formula	space group	system	functional	remark	result	lab value
Mg$_{2}$ZnO$_{3}$	P$\bar{3}$m1	-	GLLB-SC	-	calculated band gap E$_{g}$ 5.62 eV	-
K$_{4}$ZnP$_{2}$	C222$_{1}$	+1.5% isotropic strain within the (001) plane	DFT-LDA	doubtful	m$_{h}$* (harmonic average over directions) 1.305 mₑ	-
Sc$_{2}$ZrAs$_{2}$Se$_{2}$	Pmmm	+1.5% isotropic strain within the (010) plane	PET-OMat-S (machine-learned potential)	-	strain energy E$_{s}$ 6.545 meV/atom; average in-plane stress (tensile positive) 2.935 GPa	-
YAl$_{3}$O$_{6}$	R3	-	GGA-PBEsol	-	m$_{e}$* 0.43 mₑ	-
zinc-blende mercury selenide	-	-1.2% isotropic strain within the (111) plane	r²SCAN+rVV10	-	strain energy E$_{s}$ 2.109 meV/atom; average in-plane stress (tensile positive) -0.935 GPa	-
copper antimony disulfide	C2/c	-	GGA-PBE	-	volume per atom 21.9 Å3/atom	CuSbS2 (Pnma): volume = 20.69 Å³/atom (diffraction)
Zr$_{3}$Ti$_{3}$C$_{4}$	P3m1	-	MACE-MPA-0 (machine-learned potential)	-	min. optical phonon freq. at Γ (imag. as negative) -43.23 cm-1	-
cubic cesium lead bromide	-	[110], [001] shear strain component = +3%	GLLB-SC	-	calculated direct band gap 2.700 eV	-
Mg$_{3}$MnSi$_{2}$O$_{8}$	P2$_{1}$/c	-	PBE+U	-	volume per atom 11.0 Å3/atom	-
Ba2TiO4	I4/mmm	on the lattice of Ba2HfO4	optB88-vdW	-	calculated band gap E$_{g}$ 1.71 eV	-
MgZn$_{7}$O$_{8}$	Pm	-	GGA-PBE	-	shortest O nearest-neighbour distance 1.980 Å; maximum distance from O to its first-shell neighbors 2.017 Å	-
MgCdS$_{2}$	P4/mmm	-	PET-MAD-S 1.6 (machine-learned potential)	-	min. optical phonon freq. at Γ (imag. as negative) 89.77 cm-1	-
SnSi$_{6}$C$_{7}$	R3m	+1.5% uniaxial deformation along [1$\bar{1}$00]	GGA-PBEsol	-	strain energy E$_{s}$ 3.089 meV/atom; uniaxial normal stress (compression negative) 5.996 GPa	-
LaNiGa$_{2}$	Cmmm	under an applied pressure of 9 GPa	r²SCAN	-	unit-cell parameter a 4.115 Å; b 17.19 Å; unit-cell parameter c 4.104 Å; density 7.711 g/cc; mean nearest-neighbour distance 2.566 Å	-
La2IrAuSi2	Imm2	-1.5% uniaxial strain along [100]	GGA-PBEsol	-	calculated band gap E$_{g}$ 0.00 eV	-
PbSnO2	-	sheet, +0.8% biaxial strain in its plane	GGA-PBE	-	CBM depth below vacuum 2.23 eV	-